According to GGA-PBE, NiCoMo2 (Pmmm) has an E_f of 0.00 eV per atom. Experimentally, ZrSiO4 (I41/amd) has a volume of 10.86 Å³/atom (diffraction). At the rigid-ion Morse (force field) level, ZrSiO4 (I-4m2) shows a mean atomic volume of 24.4 A^3/atom. At the HSEsol level, a 2D sheet of CNH6F (R3m) (3 layers) (remark: doubtful) shows an ionization potential of 9.21 eV. Experimentally, SiO2 (amorphous) has a mean surface energy of 0.26 J/m² (296 K, total surface energy (enthalpy), heat of solution). According to LDA, the (001) facet of alpha-cristobalite SiO2 (P4_32_12) (5.3 Å film) (remark: doubtful: it includes the strain energy of another functional's geometry) has a surface energy of 2.18 J/m². According to SevenNet-l3i5 (machine-learned potential), SnPbAg2Se4 (C2) has a mean atomic volume of 31.4 A^3/atom. According to GGA-PBE, Te substituting for Sb (site 1 of 4) in Ga5Al2As3Sb4 (R3m) (25% Te) has a unit-cell edge length a of 4.279 Å. Experimentally, InP (F-43m) has a = 5.869 Å (sphalerite, 298 K). According to GGA-PBE, zinc-blende InP (F-43m) has a unit-cell edge length a of 5.958 Å. At the GGA-PBEsol level, the (110) facet of Heusler Ni2MnSb (Fm-3m) (4.2 Å film) shows a density of states within about 0.2 eV of the Fermi energy of 0.752 states/eV per atom, a spin polarization around the Fermi energy of -19.62 % and a largest single-site spin moment (m_max) of 3.683 Bohr magnetons. At the GGA-PBEsol level, a substitutional Au impurity at the Ni site (AuNi) in B20 NiSi (12.5% Au) shows a density of states within about 0.4 eV of the Fermi energy of 0.415 states/eV per atom. At the GGA-PBEsol level, Ti2Ba2S5O (I4/mmm) shows a density of states within about 0.4 eV of the Fermi energy of 0.249 states/eV per atom, a VRH shear modulus G of 48.89 GPa, a Young's modulus E in the Hill approximation of 124.1 GPa, a max. Γ phonon freq. (computed cell) of 502.9 cm-1, a Poisson's ratio νH in the Hill approximation of 0.269 and a polycrystalline longitudinal sound velocity of 5.836 km/s. According to LDA, ZnSiAs2 (R3m) has a density of states within about 0.4 eV of the Fermi energy of 0.169 states/eV per atom. According to GGA-PBE, a substitutional Sb impurity at the Te site (SbTe) in ZnTe (F-43m) (1 in 16) has a unit-cell edge length a of 6.175 Å, an average bond length at the dopant site (4 nearest neighbors) of 2.605 Å and a ΔV_atom/V_atom of -0.222 %. According to r²SCAN, the (100) facet of PbZnCu2S4 (I-4) (13.9 Å film) has a WF of 5.59 eV. According to optB88-vdW, a neutral Ta vacancy in TaWSSe3 (P3m1) (24-atom cell, from the pure elements) has an E_form of 3.48 eV. According to GGA-PBEsol, a substitutional Br impurity at the S site (BrS) (site 2 of 3) in Cd8S7Se (Cmmm) (1 in 14) has a computed energy gap between occupied and unoccupied states of 0.000 eV. According to SevenNet-l3i5 (machine-learned potential), a neutral K vacancy (VK) in AlKF4 (P4/mbm) (24-atom cell, from the pure elements) has an E_form of 5.33 eV. At the GGA-PBEsol level, a 2D sheet of GaS shows an ionization potential of 6.25 eV. According to GGA-PBEsol, VTiSi4 (Amm2) has a density of states within about 0.4 eV of the Fermi energy of 0.502 states/eV per atom. At the r²SCAN level, a substitutional Ta impurity at the Ti site (TaTi) in Ti2CSn MAX phase (P6_3/mmc) (25% Ta) shows a unit-cell edge length a of 3.168 Å, a c-axis length of 13.83 Å, an average bond length at the dopant site (3 nearest neighbors) of 2.203 Å and a ΔV_atom/V_atom of 0.716 %. According to GGA-PBE, HfTiGe2O8 (Immm) (remark: doubtful) has a static dielectric constant ε0 of 39.8. According to GGA-PBEsol, Ni5Pt3Ge2Si2 (P3m1) has a unit-cell edge length a of 3.932 Å and a c-axis length of 11.54 Å. At the GGA-PBE level, Ga4In2N3As3 (P3m1) shows a density of states within about 0.4 eV of the Fermi energy of 0.135 states/eV per atom. At the GGA-PBEsol level, the (100) facet of NiHfGeSi (Pmn2_1) (5.8 Å film) shows a density of states within about 0.2 eV of the Fermi energy of 0.593 states/eV per atom. According to PBE+D3, a substitutional Br impurity at the Se site (BrSe) (site 1 of 3) in Se5S (C2) (1 in 30) has a total spin moment per cell of 1 Bohr magnetons and a largest single-site spin moment (m_max) of 0.469 Bohr magnetons.